Computed values

With HSE06, we obtain for Sn13Ge4 (Fd-3m) a calculated lowest direct bandgap of 0.92 eV and a calculated E_gap with SO coupling of 0.89 eV.
With PBEsol, we obtain for ZnTa2O6 (R3) a calculated lowest direct bandgap of 3.36 eV. In experiments on ZnTa2O6 (Pbcn), the band gap is 4.36 eV.
With r2SCANh, we obtain for beta-TeO3 a calculated lowest direct bandgap of 2.91 eV, a calculated E_gap with SO coupling of 2.91 eV, a mass density of 6.40 g cm⁻³ and an energy above the lowest-energy combination of other phases of -55 meV per atom. In the lab, it shows an optical gap of 3.1 eV (at an unstated temperature, by diffuse reflectance) and a density of 5.07 g/cm³.
With HSE06, we obtain for In2CdSiP4 (I-42m, #121) a calculated lowest direct bandgap of 2.07 eV and a mass density of 4.38 g cm⁻³.